Crystal; Space group; System; Method; Mean atomic volume [Å3/atom]; observed
InGa4P2N2Sb; Cm; at 5 GPa; BLYP; 19.4; -
tetragonal BiOI; P4/nmm; -; HSE06+D3(BJ); 23.2; volume = 24.16 Å³/atom (diffraction)
Ti3C2As; #194; -3% biaxial strain in the (10-10) plane; PBEsol; 11.5; -
AlLiO2; #122; -; PBEsol; 10.1; AlLiO2 (P41212): volume = 10.43 Å³/atom (345 K, diffraction)